- Sr2LiAuIn4 [Amm2, No. 38]: HSE06 atomic volume 26.2 A^3/atom
- C4Cl3CoO4Sn [R3, No. 146]: MACE-MPA-0+D3(BJ) (machine-learned potential) atomic volume 20.7 A^3/atom
- Ba3Cu4Sb4 [C2/m, No. 12], pressure: 4 GPa: PBEsol atomic volume 24.1 A^3/atom
- TiFeCo4 [F-43m, No. 216]: PBEsol atomic volume 11.4 A^3/atom
- Y2As [P4/nmm, No. 129]: rMS-RPBEl atomic volume 25.1 A^3/atom
- WTiIr2O8 [Cmm2], -1% biaxial strain in the (100) plane: LDA atomic volume 10.4 A^3/atom
- GdBi2O4Cl [P4/mmm, No. 123], -3% equibiaxial strain in (001): MACE-MPA-0 (machine-learned potential) atomic volume 17.0 A^3/atom [expt.: unstrained GdBi2O4Cl (P4/mmm): volume = 16.75 Å³/atom (diffraction)]
- Pb4SnSe3Te2 [I4mm, No. 107], +2% equibiaxial strain in (001): HSE06 atomic volume 32.4 A^3/atom